At the HSE03 level, BiNbO4 (bismuth niobate) (Cmmm) (external pressure of 12 GPa) shows a calculated minimum vertical band gap of 1.859 eV. In the lab, BiNbO4 (P-1) shows an optical gap of 3.36 eV (at an unstated temperature, by diffuse reflectance, on a polycrystal). According to HSE06@PBE, Ga2O3 (R-3) has a calculated minimum vertical band gap of 4.583 eV. In the lab, Ga2O3 (β, C2/m) shows a smallest direct gap of 4.9 eV (ARPES). According to HSE06, α-lead(II) oxide (P4/nmm) has a calculated minimum vertical band gap of 3.223 eV. In experiments on PbO (P4/nmm), the smallest direct gap is 2.84 eV (300 K, optical absorption). According to HSE06, a free-standing 2D crystal of WMoTe4 has a calculated minimum vertical band gap of 1.623 eV. At the HSE06@PBE level, BaCaW2O8 (I-4) shows a calculated minimum vertical band gap of 6.021 eV. At the HSE06@PBE level, beta-silicon nitride (+0.75% biaxial strain parallel to (0001)) shows a calculated minimum vertical band gap of 6.093 eV. Measurements on unstrained Si3N4 (c (cubic), Fd-3m) find a band gap of 4.8 eV. At the PBE level, HfZrGeSiO8 (I-4) (uniaxially strained by -2.4% along [001], zero transverse strain) shows a calculated minimum vertical band gap of 4.324 eV. According to HSE06@PBE, sphalerite (zinc sulfide) has a calculated minimum vertical band gap of 3.151 eV. Experimentally, it has a band gap of 3.7 eV (zinc blende).